Simulation summary

Q: What does LDA give for zinc-blende GaN (space group F-43m)?
A: The volume per atom is 11.2 Å³/atom.
Experimentally, GaN (P63mc) has a volume of 11.52 Å³/atom (diffraction).

Q: What does GGA-PBEsol give for Tc (space group Fm-3m)?
A: The bulk modulus K is 326 GPa.
Experimentally, Tc (P63/mmc) has a bulk modulus of 281 GPa.

Q: What does GGA-PBEsol give for alpha-N₂SZr₂?
A: The formation energy from the elements is -1.85 eV per atom.

Q: What does LDA give for beta-N₃Na?
A: The conduction-band effective mass is 1.36 m0.